First-principles data

At the r²SCAN level, Ca3BPO3 [P63/mmc] shows a lattice parameter along the a axis of 5.052 angstrom and a c of 11.87 angstrom.
At the r²SCAN level, TlFeS2 [C2/m] (remark: not the ground state; doubtful) shows an atomic volume of 22.1 A^3/atom. Measurements on TlFeS2 (C2/m) find a volume of 23.69 Å³/atom (diffraction).
According to optB88-vdW, D022 TaPd3 [I4/mmm] has a near-Fermi-level density of states (DOS, window half-width ≈ 0.4 eV) of 0.405 states/eV per atom.
According to r2SCAN+rVV10, the (0 0 1) face of FeAlGe [P4/nmm] (film thickness 21.9 Å) has a surface formation energy of 1.69 J m-2.
According to r2SCAN+D4, neutral interstitial H in RaGa2SiSe6 [P1] (30-atom cell, μi = μi(pure element)) (remark: doubtful: it includes the strain energy of another functional's geometry) has a ΔEf of 2.15 eV.
According to HSE, Bi2SbTe4 [Imma] has a near-Fermi-level density of states (DOS, window half-width ≈ 0.4 eV) of 0.332 states/eV per atom and an energy relative to the composition-weighted average of Bi3Te4 and Sb3Te4 in their Cmmm forms of -1.498 meV/atom.
According to rVV10, La incorporated on the Mo sublattice in α-molybdenum(IV) telluride (on 1 of 8 sublattice sites) (remark: doubtful: the moment doesn't fit the electron count, so bands are partly filled on this k-mesh) has a total spin moment per cell of 1.253 Bohr magnetons and a max. atomic spin moment ms of 0.269 Bohr magnetons.
At the TM level, Mn2Co2Ni5 [C2/m] (remark: doubtful: it includes the strain energy of another functional's geometry) shows a heat of formation of -0.02 eV atom⁻¹.
According to GGA-PBEsol, a neutral Bi-on-Sn antisite in In5Sn2Bi4 [P2/m] (33-atom cell, μi = μi(pure element)) has a ΔEf of 0.05 eV.
According to HSE, Si incorporated on the Al sublattice in Ti2AlN MAX phase (on 1 of 8 sublattice sites) (remark: doubtful: it includes the strain energy of another functional's geometry) has a ΔE_sub of -0.08 eV.
According to MS-PBEl, the (11-20) face of KIrS2 [P-3m1] (film thickness 7.3 Å) (remark: doubtful: it includes the strain energy of another functional's geometry) has a surface formation energy of 0.75 J m-2.
According to r2SCAN+SOC, a neutral F vacancy (site 2 of 2) in Ba2AuTe2F2 [P-4m2] (28-atom cell, μi = μi(pure element)) has a ΔEf of 4.98 eV.
According to PET-MAD-S 1.6 (machine-learned potential), the (1 1 0) face of Sc2RuIr [Fm-3m] (film thickness 4.5 Å) has a surface formation energy of 2.14 J m-2.
At the r²SCAN level, a neutral Sr vacancy in ordered Ba0.75Sr0.25 [Cmcm] (supercell of 32 atoms) shows an average nearest-neighbor outward relaxation at the defect site of -0.161 angstrom and a largest displacement of a host atom of 0.220 angstrom.
According to r2SCAN+rVV10, a neutral Se vacancy in W2MoSe2Te4 [P-6m2] (36-atom cell) has an average nearest-neighbor outward relaxation at the defect site of 0.025 angstrom and a largest displacement of a host atom of 0.077 angstrom.
According to GGA-PBEsol, CuBSSe [I212121] has a mean high-frequency relative permittivity of 9.392 and a directionally averaged long-wavelength refractive index of 3.065.
According to r²SCAN, MgNbPt2 [P4/mmm] has a heat of formation of -0.81 eV atom⁻¹.
According to r²SCAN, the (001) surface of Ir2Si [Pnma] (7.6 Å film) has a nearest-neighbor distance averaged over all atoms of 2.410 angstrom, a vertical distance between the film's topmost and bottommost nuclei of 6.208 angstrom and a closest atom–atom distance of 2.359 angstrom.
According to GGA-PBEsol, a neutral O vacancy (site 1 of 3) in nickel metasilicate (NiSiO3) [C2/c] (supercell of 40 atoms) has a computed max. energy gap near EF of 0.511 eV and a computed electronic gap between occupied and empty levels of 0.511 eV.
At the AM05 level, a neutral Si vacancy (site 3 of 5) in Ge5Si7 [P2] (supercell of 48 atoms) shows a computed electronic gap between occupied and empty levels of 0.000 eV.
At the HSE12s level, the (001) surface of MgSi2O5 [Cmcm] (19.2 Å film) shows an ionization potential of 8.76 eV.
At the r2SCAN+SOC level, Ru2Cu3Pt5Al4 [Amm2] shows a computed Eg of 0.00 eV.
According to r²SCAN, a neutral Si-on-Sn antisite (next to 1 Si and 3 Sn) in Sn2GeSi [P63mc] (32-atom cell) has a near-Fermi-level density of states (DOS, window half-width ≈ 0.4 eV) of 0.181 states/eV per atom.
At the TASK level, the (0 1 0) face of ordered Ga0.5Al0.5N [Pna21] (film thickness 15.7 Å) shows an electron affinity (EA) of 1.89 eV.
According to PBEsol+D3(BJ), a sheet of In5GaTeSe5 [Cm] (1 layer) (remark: doubtful) has an ionization potential of 5.70 eV.
According to BLYP, Ag2P2O7 [C2/m] has a near-Fermi-level density of states (DOS, window half-width ≈ 0.4 eV) of 0.316 states/eV per atom.
According to MACE-MPA-0 (machine-learned potential), the (0 1 0) face of bismuth orthoniobate (BiNbO4) [C2/c] (film thickness 11.2 Å) has a surface formation energy of 0.63 J m-2.
At the optB86b-vdW level, Mo incorporated on the Ti sublattice in C11b Ti2Pd (on 1 of 18 sublattice sites) shows a near-Fermi-level density of states (DOS, window half-width ≈ 0.4 eV) of 0.881 states/eV per atom.
According to r²SCAN, Cs4IrS3O [P1] (remark: not the ground state) has a heat of formation of -1.04 eV atom⁻¹.
According to rev-vdW-DF2, a neutral Si interstitial in Sr2Rh2GeSi [P4mm] (supercell of 24 atoms) has a near-Fermi-level density of states (DOS, window half-width ≈ 0.4 eV) of 0.447 states/eV per atom.
At the HSE level, neutral interstitial O in ScMnRh6 [Pmmm] (supercell of 32 atoms) shows a total spin moment per cell of 0.001 Bohr magnetons and a max. atomic spin moment ms of 4.221 Bohr magnetons.
According to r²SCAN, Ru incorporated on the Nb sublattice in ilmenite-type LN (on 1 of 8 sublattice sites) has a lattice parameter along the a axis of 5.190 angstrom, a c of 14.20 angstrom, an average nearest-neighbor distance at the 6-coordinate dopant site of 1.967 angstrom and a volumetric strain based on volume per atom of -0.907 %.